When GaAl3O6 (space group Cm) is calculated with DFT-HSE06, the theoretical smallest valence-to-conduction band separation at the same k-point is 5.90 eV, the ρ is 4.27 g/cm3 and the decomposition energy (negative if stable) is 16 meV per atom. Measurements on GaAl3O6 (alloy, R-3c) find a band gap of 7.88 eV (film, XPS energy-loss onset).
We ran DFT-r2SCAN on KBaVO3(SeO3) (space group Pbcm) and found that its hole self-trapping energy is 0.96 eV and its self-trapped hole level depth is 2.05 eV.